MgO in Pm-3n
functional: r²SCAN
remark: doubtful: it includes the strain energy of another functional's geometry
energy of formation: -2.8 eV/atom
measured: MgO (periclase): formation enthalpy -143.81 kcal/mol (single crystal, 298.15 K, macrocrystal)

Si₅C₃ in Cm, (001)-plane biaxial strain: -1.6%
functional: GFN1-xTB (tight binding)
remark: doubtful: the gap is so narrow that the bands may be crossed or inverted
calculated smallest direct gap: 0.219 eV

MnBr₂ in C2/m, external pressure of 1.5 GPa
functional: rev-vdW-DF2
longest distance from Mn to its first shell of neighbours: 2.662 Å
change in volume: -5.709 %

ordered Mo₀.₅W₀.₅S₂ in C2/m, (100)-plane biaxial strain: -1%
functional: PBE+D3(BJ)
calculated band gap: 0.8 eV
measured: unstrained Mo0.5W0.5S2 (alloy, P63/mmc): band gap 1.4 eV (photoluminescence at ambient conditions)

Ge₂ZrTiO₆ in P4mm
functional: LDA
energy of formation: -2.5 eV/atom

ordered As₂Se₀.₅S₀.₅ in P-3m1
functional: r2SCAN+rVV10
volume: 22 Å³/atom

cinnabar HgTe
functional: PET-MAD-S 1.6 (machine-learned potential)
volume: 33 Å³/atom
measured: HgTe (F-43m): volume 33.50 Å³/atom (diffraction)

HfTi3N4 in Cmmm, +2% biaxial strain in the (100) plane
functional: PBEsol
density of states within about 0.2 eV of the Fermi level: 0.414 states/eV per atom
energy relative to the unstrained cell: 13.78 meV/atom
mean in-plane stress, positive in tension: 11.07 GPa

Ga4SeS3 in P3m1
functional: GLLB-SC
calculated band gap: 2.3 eV

Al₅NP₃As in Imm2
functional: PET-OMat-S (machine-learned potential)
energy of formation: -0.6 eV/atom

Ta₄AlC₃ MAX phase, (0001)-plane biaxial strain: +2.4%
functional: PBEsol
density of states within about 0.4 eV of the Fermi level: 0.296 states/eV per atom
energy relative to the unstrained cell: 22.38 meV/atom
mean in-plane stress, positive in tension: 11.41 GPa

MgZn3O4 in Pmm2, -0.8% uniaxial strain along [100]
functional: PBE
calculated smallest direct gap: 1.165 eV
measured: MgZn3O4 (alloy, P63mc): band gap 3.83 eV (film, optical absorption)

CuTiN₂ in P6₃/mmc
functional: PBE
remark: doubtful: it includes the strain energy of another functional's geometry
energy of formation: -0.2 eV/atom

Pb₃VPO₈ in R3m
functional: vdW-DF-cx
mean electron mass: 1.03 m_e

KScO₂ in R-3m, +1.5% uniaxial deformation along [1-100]
functional: LDA
lowest optical phonon at the zone centre (negative if imaginary): 136.6 cm⁻¹

Ni₃Cu₃In₂ in R-3m
functional: PET-OMat-S (machine-learned potential)
elastic constant C11: 202.7 GPa
elastic constant C12: 109.5 GPa
elastic constant C13: 93.00 GPa
elastic constant C33: 207.4 GPa
elastic constant C44: 22.81 GPa

NbWCN in Pmma, (001)-plane biaxial strain: -3%
functional: r²SCAN
density of states within about 0.2 eV of the Fermi level: 0.192 states/eV per atom
mean in-plane stress, positive in tension: -24.36 GPa

1T-HfSe₂ in P-3m1
functional: GW (G0W0 from PBEsol)
calculated smallest direct gap: 2.014 eV
measured: smallest direct gap 2.02 eV (1T, reflectivity)

CuTi in Pm-3m, on the lattice of CuZr
functional: revPBE
mean Fermi velocity: 2.937 10⁵ m/s
largest spin moment on one atom: 0.585 μB

YSc3Ga2N6 in P3m1
functional: MACE-MPA-0 (machine-learned potential)
energy of formation: -1.2 eV/atom

Zr₄N₄Cl₃Br, sheet
functional: PBE
remark: doubtful
electron affinity: 4.6 eV

Hf₅Zr₂C₇ in C2/m
functional: PBEsol
density of states within about 0.4 eV of the Fermi level: 0.150 states/eV per atom

TiSn₃O₈ in Fmm2, external pressure of 3 GPa
functional: PBEsol
volume: 27 Å³/atom

WMo₃S₅Se₃ in Pm, +2% uniaxial deformation along [010]
functional: HSE06@PBE
calculated band gap: 1.2 eV